SiNbCN [P4/mmm, no. 123]
functional: MACE-MPA-0 (machine-learned potential)
energy of formation: 0.0 eV/atom

ordered CuS<sub>0.5</sub>Se<sub>0.5</sub> [P3m1, no. 156]
functional: PBE
density of states within about 0.4 eV of the Fermi level: 0.340 states/eV per atom

BiAlSe3 [R3c]
functional: PBEsol
remark: doubtful: it includes the strain energy of another functional's geometry
energy of formation: -0.5 eV/atom

Mo<sub>3</sub>Ta<sub>3</sub>N<sub>4</sub> [P4mm, no. 99]
functional: LDA (VWN)
density of states within about 0.2 eV of the Fermi level: 0.338 states/eV per atom

Y6Co2Sn [Immm]
functional: PBE
energy of formation: -0.3 eV/atom

SnPbTe<sub>2</sub> [Pmma, no. 51], biaxially strained by +1% in the (001) plane, cell otherwise fixed
functional: optB88-vdW
theoretical band gap: 0.0 eV

NiCoSiS<sub>4</sub> [Cm, no. 8]
functional: PBEsol
density of states within about 0.2 eV of the Fermi level: 0.472 states/eV per atom

Y2InN3 [P-3m1]
functional: r²SCAN
remark: doubtful
hole mass (harmonic mean over directions): 0.590 m_e

simple hexagonal tin
functional: PET-OMAD-S (machine-learned potential)
elastic constant C44: 17.76 GPa
Poisson's ratio (Hill average): 0.284
longitudinal speed of sound in a polycrystal: 3.536 km/s
transverse speed of sound in a polycrystal: 1.943 km/s
elastic Debye temperature: 215.6 K
experimental value: Sn (I41/amd): Poisson's ratio = 0.33 (293 K, annealed), longitudinal speed of sound = 3.32 km/s (polycrystal, 295 K), transverse speed of sound = 1670 m/s, or 1.67 km/s (298 K, rolled), Debye temperature = 200 K (compiled low-temperature limit)

AlScLu<sub>2</sub>O<sub>6</sub> [P4/mmm, no. 123]
functional: PBE
volume: 11 Å³/atom

Cu<sub>3</sub>Os [P4/mmm, no. 123]
functional: PBE
energy of formation: 0.3 eV/atom

PtSSe, sheet, -0.8% biaxial strain in its plane
functional: SevenNet-0 (machine-learned potential)
lowest optical phonon at the zone centre (negative if imaginary): 115.0 cm⁻¹

tetragonal PbTiO3 [P4mm]
functional: optB88-vdW
volume: 13 Å³/atom
experimental value: volume = 12.63 Å³/atom (diffraction)

hcp zinc
functional: MACE-MPA-0 (machine-learned potential)
volume: 15 Å³/atom
experimental value: volume = 15.21 Å³/atom (diffraction)

tantalum phosphide [P-6m2, no. 187], in the MoP lattice
functional: PET-MAD-S 1.6 (machine-learned potential)
shear modulus (Hill average): 155.7 GPa
Young's modulus (Hill average): 391.9 GPa
elastic constant C11: 376.3 GPa
elastic constant C12: 165.4 GPa
elastic constant C13: 212.9 GPa
elastic constant C33: 562.3 GPa

Ni<sub>2</sub>Pt<sub>3</sub>Fe<sub>5</sub> [P4/mmm, no. 123], +0.75% [100] uniaxial strain
functional: PBEsol
density of states within about 0.2 eV of the Fermi level: 0.716 states/eV per atom
spin polarisation near the Fermi level: -47.42 %
largest spin moment on one atom: 2.777 μB
energy relative to the unstrained cell: 0.617 meV/atom
uniaxial stress, positive in tension: 2.191 GPa

W<sub>2</sub>NiLi<sub>2</sub>O<sub>8</sub> [P-1, no. 2], biaxial ε<sub>∥</sub> = -1%, (010) plane
functional: PBEsol
volume: 10 Å³/atom
experimental value: unstrained W2NiLi2O8 (P-1): volume = 10.34 Å³/atom (diffraction)

half-Heusler PtMnSb
functional: revPBE
net moment: 1.4 μB/atom
experimental value: saturation moment per atom = 1.38 μB (C1b)

Ti<sub>3</sub>N<sub>2</sub>P<sub>2</sub> [P2<sub>1</sub>/m, no. 11]
functional: PBEsol
theoretical band gap: 0.0 eV

thallium arsenic selenide [R3m, no. 160], in the Tl<sub>3</sub>AsS<sub>3</sub> lattice
functional: TPSS
theoretical smallest direct gap: 0.183 eV
experimental value: unstrained Tl3AsSe3 (R3m): band gap = 1.3 eV

ordered NiTe<sub>0.5</sub>Se<sub>0.5</sub> [P-6m2, no. 187]
functional: PBEsol
volume: 16 Å³/atom

B<sub>3</sub>BiAsSb [P3m1, no. 156]
functional: PET-OMat-S (machine-learned potential)
volume: 18 Å³/atom

ordered GaSe<sub>0.5</sub>S<sub>0.5</sub>, 2D form
functional: SevenNet-l3i5+D3(BJ) (machine-learned potential)
remark: without LO-TO splitting
top optical phonon: 309 cm-1

rock-salt SiC [Fm-3m]
functional: BLYP
density of states within about 0.2 eV of the Fermi level: 0.149 states/eV per atom